We ran PBEsol on ordered Mg0.5Cd0.5F2 (#65) and found that its distance from Mg to its farthest first-shell neighbor is 2.051 angstrom.
When manganese metagermanate (MnGeO3) (#161) (-2.4% isotropic strain within the (0001) plane) is calculated with RPBE, the net spin moment is 0.00 Bohr magnetons per atom.
We ran SevenNet-0 (machine-learned potential) on MgZnTe2 (P-4m2) and found that its average volume per atom is 31.9 A^3/atom.
When CdFe2O4 (I41/amd) (+4.5% shear strain between [110] and [001]) is calculated with HSE06, the calculated bandgap energy is 2.92 eV. As measured, CdFe2O4 (Fd-3m) has a band gap of 2.3 eV (n-type).
We ran PBEsol on aluminum nitride (AlN) (#225) (+2% [111] uniaxial strain, lateral dimensions fixed) and found that its minimum optical phonon frequency ω_min at the Γ point (imaginary modes negative) is 436.1 cm⁻¹.
When a 2D form of carbon (C) (+1% in-plane uniaxial strain perpendicular to the shortest lattice vector) is calculated with rSCAN, the calculated bandgap energy is 0.00 eV.
We ran GFN1-xTB (tight binding) on tungsten titanium sulfide (WTiS4) (#74) and found that its electronic density of states near the Fermi level (within about 0.4 eV) is 0.999 states/eV per atom.
When Zn4SbB3O10 (Cm) (+1% uniaxial strain along [100]) is calculated with PBE, the distance from B to its farthest first-shell neighbor is 1.398 angstrom and the mean transverse strain ε_trans is -0.316 %.
We ran HSE06 on ordered WSe0.25Te1.75 (#156) and found that its calculated direct gap Eg,dir is 0.831 eV.
When alpha-nickel(II) sulfide (#194) (+3.6% isotropic strain within the (0001) plane) is calculated with LDA (remark: without LO-TO splitting), the maximum zone-center phonon frequency (no LO-TO splitting) is 294 cm⁻¹. Experimentally, unstrained NiS (R3m) has a highest zone-centre phonon of 370 cm⁻¹ (Raman).
When ordered Al0.5Ga0.5N (#123) is calculated with r2SCAN, the average volume per atom is 8.8 A^3/atom.
When ordered Hf0.5Zr1.5CN (#8) (+1.5% isotropic strain within the (100) plane) is calculated with PBE, the average volume per atom is 12.8 A^3/atom.
We ran PBEsol on a 2D form of TiSnS2Se2 and found that its electronic density of states near the Fermi level (within about 0.2 eV) is 0.203 states/eV per atom.
We ran PBE on AlGa2N3 (Cc) (-0.5% uniaxial strain along [100]) and found that its average volume per atom is 11.4 A^3/atom.
We ran PET-OMat-S (machine-learned potential) on intermetallic CsYZn8 (#12) and found that its average volume per atom is 24.8 A^3/atom.
We ran rigid-ion Morse (force field) on Zr2TiSiO8 (I-4) and found that its average volume per atom is 10.5 A^3/atom.